Simulation summary

Calculations on PbCdSeTe [R3m] (at 8 GPa) with RPBE (remark: without LO-TO splitting) yield a highest zone-center phonon frequency of 147 cm-1.
With PET-OMAD-S (machine-learned potential), we obtain for L10 CuNi a volume of 11 Å³/atom.
With PBEsol, we obtain for ZnTlGaO4 [R3m] (at 4.5 GPa) a change in volume of -2.649 %.
With GW (G0W0@PBE), we obtain for SnTiS4 [P-3m1] (+0.8% isotropic strain within the (0001) plane) a calculated smallest direct gap of 1.504 eV.
With PBEsol, we obtain for Zr3Hf4N7 [R-3m] (uniaxial strain ∥ [0001]: +0.5%) a mean transverse strain of -0.146 %.
With MACE-MPA-0 (machine-learned potential), we obtain for ZrHfS2Se2 [P-3m1] (remark: doubtful: it includes the strain energy of another functional's geometry) a formation energy of -1.4 eV/atom.
Calculations on ordered In0.75Ga0.25N [P3m1] (+1% isotropic strain within the (0001) plane) with PBEsol yield a lattice constant a of 3.482 Å, a lattice constant c of 11.16 Å, a density of 6.660 g/cm³, a mean distance to the nearest neighbour of 2.081 Å, a shortest distance from Ga to its first shell of neighbours of 1.931 Å and a longest distance from Ga to its first shell of neighbours of 2.082 Å.
Calculations on MnNbB4 [Pmmm] with PBE yield a density of states within about 0.4 eV of the Fermi level of 0.405 states/eV per atom and a largest spin moment on one atom of 2.144 μB.
Calculations on Hg2MgSe2Te [Immm] with PET-MAD-S 1.6 (machine-learned potential) yield a bulk modulus of 55 GPa.
Calculations on MoCaO2S [P4/mmm] with MACE-MPA-0 (machine-learned potential) yield a volume of 17 Å³/atom.
With PBEsol, we obtain for wurtzite gallium nitride [P63mc] (+1% isotropic strain within the (0001) plane) a lowest optical phonon at the zone centre (negative if imaginary) of 139.5 cm⁻¹, a mean electronic relative permittivity of 5.930 and a long-wavelength refractive index (mean over directions) of 2.435. When unstrained GaN (P63mc) is measured, the electronic permittivity is 5.5. When unstrained GaN (wurtzite, P63mc) is measured, the refractive index is 2.35 (at 1000 nm).
Calculations on Ca3NAs [Pm-3m] with PBE yield a mean electron effective mass of 0.24 m_e.
With LDA, we obtain for an atomically thin sheet of carbon (uniaxial ΔL/L_0 = +0.75% along the in-plane direction orthogonal to a shortest lattice vector) a calculated band gap of 0.0 eV.
Calculations on Cd3SSeTe [Cm] with Stillinger-Weber (force field) yield a bulk modulus of 50 GPa.
Calculations on HfZrN [Cmmm] with LDA yield a density of states at the Fermi level of 0.485 states/eV per atom.
With WC, we obtain for CoNiGeSi [Pmm2] (+1.2% biaxial strain in the (010) plane) a density of states within about 0.2 eV of the Fermi level of 0.561 states/eV per atom and a mean Fermi velocity of 2.967 10⁵ m/s.
With PBEsol, we obtain for ω-Ta [P6/mmm] a density of 16.69 g/cm³, a mean distance to the nearest neighbour of 2.699 Å, a lattice constant a of 4.808 Å, a lattice constant c of 2.699 Å and a shortest distance from Ta to another atom of 2.699 Å. Experiment gives Ta (bcc, Im-3m) a density of 16.69 g/cm³ (293 K).
With GW (G0W0@PBEsol), we obtain for zinc-blende Si0.5Ge0.5 (at 2 GPa) a calculated smallest direct gap of 2.759 eV.
With MACE-MPA-0 (machine-learned potential), we obtain for platinum monogermanide [F-43m] a volume of 22 Å³/atom. In the lab, PtGe (Pnma) shows a volume of 16.08 Å³/atom (diffraction).
Calculations on ScTi6Ta [P-6m2] with PET-OMAD-S (machine-learned potential) yield a bulk modulus of 110 GPa.
With LDA, we obtain for Fe2BaS4 [I4/m] (uniaxial strain ∥ [001]: -1.5%) a lattice constant a of 7.293 Å, a lattice constant c of 4.879 Å, a density of 4.827 g/cm³, a mean distance to the nearest neighbour of 2.243 Å, a shortest distance from Fe to its first shell of neighbours of 2.085 Å and a longest distance from Fe to its first shell of neighbours of 2.085 Å.
With SCAN, we obtain for ordered Si0.5Ge0.125Sn0.375 [Cm] (-1.5% isotropic strain within the (001) plane) a density of states within about 0.2 eV of the Fermi level of 0.113 states/eV per atom.
Calculations on YScAuGa [F-43m] with PET-OMat-S (machine-learned potential) (remark: without LO-TO splitting) yield a highest zone-center phonon frequency of 167 cm-1.
With PET-MAD-S 1.6 (machine-learned potential), we obtain for NbLa3O7 [Cmcm] (uniaxial strain ∥ [100]: +1.2%) an energy relative to the unstrained cell of 1.047 meV/atom and a uniaxial stress, positive in tension of 1.934 GPa.